When a sheet of GeBiSbTe4 in R3m (1 layer) is calculated with LDA, the enthalpy of formation is -0.07 eV per atom.

When LaScTa2O8 in I-4 is calculated with SevenNet-l3i5+D3(BJ) (machine-learned potential), the enthalpy of formation is -3.18 eV per atom.

We ran r²SCAN on thiospinel tricobalt tetrasulfide and found that its enthalpy of formation is -0.50 eV per atom. In experiments on Co3S4 (Fd-3m), the formation enthalpy is -359.2 kJ/mol, or -0.5318 eV/atom (298 K).

When SrHfTa<sub>2</sub>O<sub>8</sub> in Cm, monoclinic is calculated with revPBE (remark: doubtful: it includes the strain energy of another functional's geometry), the enthalpy of formation is -2.88 eV per atom.

We ran optB88-vdW on Ni<sub>8</sub>Al<sub>4</sub>BiSb<sub>3</sub> in Cm, monoclinic and found that its enthalpy of formation is -0.21 eV per atom.

We ran LDA on CdHg<sub>4</sub>Te<sub>5</sub> in R3m, rhombohedral (remark: doubtful: it includes the strain energy of another functional's geometry) and found that its enthalpy of formation is -0.19 eV per atom.

We ran PBE+D3(BJ) on ZrTiSe<sub>4</sub> in P2/m, monoclinic and found that its enthalpy of formation is -1.21 eV per atom.

We ran rev-vdW-DF2 on a two-dimensional crystal of rhombohedral tungsten disulfide (1 layer) (remark: doubtful: it includes the strain energy of another functional's geometry) and found that its enthalpy of formation is -0.89 eV per atom.

We ran GGA-PBE on MgZn<sub>3</sub>S<sub>3</sub>Se in Amm2, orthorhombic and found that its enthalpy of formation is -0.93 eV per atom.

We ran LDA on W3MoS6Se2 in Cm (remark: doubtful: it includes the strain energy of another functional's geometry) and found that its enthalpy of formation is -0.93 eV per atom.

We ran PET-OMAD-S (machine-learned potential) on WMoN2 in Pnnm and found that its enthalpy of formation is -0.51 eV per atom.

When zinc-blende CdTe in F-43m is calculated with vdW-DF (remark: doubtful: it includes the strain energy of another functional's geometry), the enthalpy of formation is -0.40 eV per atom. Experiment gives CdTe (F-43m) a formation enthalpy of -23 kcal/mol.

We ran MACE-MPA-0 (machine-learned potential) on HfZrNbN<sub>3</sub> in P3m1, trigonal and found that its enthalpy of formation is -1.53 eV per atom.

When HfVS<sub>4</sub> in C2/m, monoclinic is calculated with r²SCAN (remark: doubtful: it includes the strain energy of another functional's geometry), the enthalpy of formation is -1.35 eV per atom.

When NiCu<sub>2</sub> in Fm-3m, cubic is calculated with r²SCAN, the enthalpy of formation is 0.49 eV per atom.

When InGaSe<sub>2</sub> in P6<sub>3</sub>mc, hexagonal is calculated with optB88-vdW (remark: doubtful: it includes the strain energy of another functional's geometry), the enthalpy of formation is -0.51 eV per atom.

When a two-dimensional crystal of 1T-tin diselenide (1 layer) is calculated with PBEsol+D3(BJ) (remark: doubtful: it includes the strain energy of another functional's geometry), the enthalpy of formation is -0.22 eV per atom.

When cubic TiS2 in Fd-3m is calculated with GGA-PBEsol (remark: doubtful: it includes the strain energy of another functional's geometry), the enthalpy of formation is -1.34 eV per atom. In experiments on TiS2 (α, P-3m1), the formation enthalpy is -97.3 kcal/mol (298 K).

When TiPtSi in Pnma, orthorhombic is calculated with GGA-PBEsol, the enthalpy of formation is -1.08 eV per atom.

We ran GGA-PBE on IrPt<sub>2</sub>Al<sub>4</sub> in Cm, monoclinic and found that its enthalpy of formation is -0.66 eV per atom.

When Mo<sub>3</sub>Ru<sub>3</sub>Co in R3m, rhombohedral is calculated with GGA-PBEsol, the enthalpy of formation is 0.18 eV per atom.

When Zn4Te3Se in Amm2 is calculated with GGA-PBEsol, the enthalpy of formation is -0.45 eV per atom.

We ran GGA-PBEsol on In5GaAs2P4 in P1 and found that its enthalpy of formation is -0.22 eV per atom.

We ran GGA-PBEsol on PbCaH<sub>4</sub> in Pmn2<sub>1</sub>, orthorhombic and found that its enthalpy of formation is -0.09 eV per atom.

When Sb<sub>4</sub>Se<sub>3</sub>Te<sub>3</sub> in Pm, monoclinic is calculated with MACE-MPA-0+D3(BJ) (machine-learned potential), the enthalpy of formation is -0.21 eV per atom.

When HfZr2SnO8 in P-42m is calculated with LDA (remark: doubtful: it includes the strain energy of another functional's geometry), the enthalpy of formation is -3.36 eV per atom.

We ran rev-vdW-DF2 on MoReS4 in Pmma and found that its enthalpy of formation is -0.80 eV per atom.

When Ge<sub>2</sub>Sb<sub>2</sub>Se<sub>2</sub>S<sub>3</sub> in Cm, monoclinic is calculated with MACE-MPA-0 (machine-learned potential), the enthalpy of formation is -0.20 eV per atom.

When LaRu2P2 in I4/mmm is calculated with PBE+rVV10L (remark: doubtful: it includes the strain energy of another functional's geometry), the enthalpy of formation is -1.04 eV per atom.

We ran GGA-PBE on NiAs-type chromium antimonide in P6<sub>3</sub>/mmc, hexagonal (remark: doubtful: it includes the strain energy of another functional's geometry) and found that its enthalpy of formation is 0.12 eV per atom. As measured, CrSb (P63/mmc) has a formation enthalpy of -6 kJ/mol (give or take 0.028, at 298 K, by direct synthesis calorimetry).

We ran BLYP+D3(BJ) on ilmenite magnesium metastannate (remark: doubtful: it includes the strain energy of another functional's geometry) and found that its enthalpy of formation is -2.29 eV per atom.

We ran GGA-PBEsol on NiCu<sub>5</sub> in C2/m, monoclinic and found that its enthalpy of formation is 0.01 eV per atom.